FeO(OH) (Pca21); r²SCAN; max. atomic moment: 3.77 Bohr magnetons; magnetization: 0.00 T; energy of the lowest non-ferromagnetic order relative to the ferromagnetic state: -249 meV per magnetic atom [measured: FeO(OH) (Pnma): ordered moment 4.45 μB (powder, for Fe, neutron diffraction); FeO(OH) (α, goethite, Pnma): saturation magnetisation 0.0025 T (298 K, approximate, weak ferromagnetism of antiferromagnet)]
BaAuSb (No. 194); PBE; ΔE<sub>f</sub>: -0.94 eV atom⁻¹
K<sub>2</sub>CmF<sub>6</sub> (No. 71); r²SCAN (remark: the magnetic order is undecided); max. atomic moment: 5.59 Bohr magnetons; magnetization: 0.47 T; energy of the lowest non-ferromagnetic order relative to the ferromagnetic state: 0.0 meV per magnetic atom
K7I5 (C2/m); HSEsol; calculated minimum direct energy gap: 1.10 eV; ρ: 2.60 g/cm³; energy above the convex hull of competing phases: 109 meV atom⁻¹
NaLaMg7As6 (R3); HSE06; calculated minimum direct energy gap: 2.04 eV
LuOs<sub>2</sub>Si<sub>2</sub> (No. 139), pair: Os Si; PET-MAD, in a cluster expansion on structures that the potential relaxed and DFT didn't; cluster-expansion antisite content at 1000 K based on a machine-learning force field: 0.0 %; ordering energy ΔE<sub>ord</sub> (CE trained on ML potential energies): 322 meV atom⁻¹
La<sub>2</sub>FeVO<sub>6</sub> (No. 14); r2SCAN+U; cell volume per atom: 12.2 Å3/atom
Ca2Y2S5 (P4/m); HSE06; calculated minimum direct energy gap: 2.24 eV